DFT results

Cu2BeSnTe4 in I-4 by r²SCAN+rVV10 -> static relative permittivity 14.7
MgSe2O5 in Pbcn by r²SCAN -> static relative permittivity 8.7
LiLa3Ti2O9 in P21/c by r²SCANh -> static relative permittivity 36.2
PtS in P42/mmc by r²SCAN -> static relative permittivity 13.7
Ag4HgGe2S7 in Cc by r²SCAN -> static relative permittivity 13.4
La4Au2O9 in Pbcn by r²SCAN -> static relative permittivity 16.1
Bi2S6O21 in P-1 by r²SCANh -> static relative permittivity 13.2
Gd2GaSbO7 in Imma by r²SCAN, with HSE06's ε∞ -> static relative permittivity 22.1
R-Nb2O5 in C2/m by r²SCAN0 -> static relative permittivity 19.0; vs experimental value: Nb2O5 (amorphous): static permittivity 40
ZnS in R3m by B3LYP -> static relative permittivity 8.8; vs experimental value: ZnS (F-43m): static permittivity 8.9 (300 K, oscillator fit to infrared reflectivity)
Sm2MgTiO6 in P21/c by r²SCAN+U -> static relative permittivity 22.7; vs experimental value: static permittivity 25 (ceramic, at 10 GHz)
MgFeGe2O6 in C2/c by r²SCAN+U, with HSE06's ε∞ -> static relative permittivity 8.5
La2Zr2O7 pyrochlore by HSEsol -> static relative permittivity 27.0; vs experimental value: static permittivity 25 (ceramic)
Ag2MgSiTe4 in I-42m by r²SCANh -> static relative permittivity 9.2
Sr3Ga2O6 in I4/mmm by r²SCAN -> static relative permittivity 15.5
Ga2SiS in I-42d by r²SCANh -> static relative permittivity 13.2